Co3U2O8 (Pnnm): theory against experiment

Volume. Calculations give 12.48 Å³/atom with r²SCAN+U. In the lab it is 12.45 Å³/atom (diffraction).